crystal, symmetry, method, V/N [Å3/atom], lab value
BeIn2O4, Pnma, r2SCAN, 11.8, -
Rb4MgO3, P-1, r²SCAN+rVV10, 20.2, -
LaBi7S12, P21/m, r²SCAN+rVV10, 24.9, -
NbMoN₃, Cmcm, PBEsol, 10.6, -
CaBe₂As₂, P-3m1, r2SCAN, 17.6, -
CuHgBeAlTe4, I-4, r²SCAN+rVV10, 27.5, -
Na2MoO4, P-1, r2SCAN, 17.1, "Na2MoO4 (Fd-3m): volume = 13.50 Å³/atom (298 K, diffraction)"
gurimite (barium orthovanadate), -, r²SCAN+U, 15.9, volume = 15.88 Å³/atom (diffraction)
B20 rhodium silicide, -, r2SCAN, 12.8, RhSi (P21/c): volume = 13.04 Å³/atom (diffraction)
Na₄Mg₄RuBi₃, P-1, r2SCAN, 27.3, -
NiIrGe₂, P2₁/m, r2SCAN, 14.6, -
La₆RhIr₂, C2/c, r2SCAN, 33.2, -
NiTeSe, P3m1, r²SCAN+rVV10, 20.1, -
ordered W₀.₅Mo₀.₅O₃, R3, r²SCAN+U, 13.4, -
Ti15S28, P321, r²SCAN+rVV10, 19.6, -
Zn₂In₂Te₅, C2, r²SCAN+rVV10, 32.3, -
Ba5Sb2O2, P4/mmm, r2SCAN, 33.7, -
Ca₂LaGa₂ZrSi₂BO₁₄, C2, HSE06, 12.1, -
Ti2C, Fd-3m, r2SCAN, 13.3, -
Ta₆Ni₃₀Cu₆TlTe₆, Cmmm, r²SCAN+rVV10, 14.8, -
Co₇IrPt₂₄, Pm-3m, r2SCAN, 14.6, -
Ti₄Pd₂₀AgAu₁₁In₄, P-1, r2SCAN, 16.1, -
LaRh₃O₆, C2/m, r2SCAN, 13.4, -
LuAsO4, I41/amd, r2SCAN, 12.7, volume = 12.53 Å³/atom (diffraction)